When Ta5N6 (P63/mcm) is measured, the volume is 10.92 Å³/atom (diffraction). Calculations on Ta5N6 (P63/mcm) with r2SCAN yield an atomic volume of 11.0 Å^3/atom.

As measured, HoPdSn (Pnma) has a volume of 21.37 Å³/atom (diffraction). With r2SCAN, we obtain for HoPdSn (P-62m) an atomic volume of 21.4 Å^3/atom.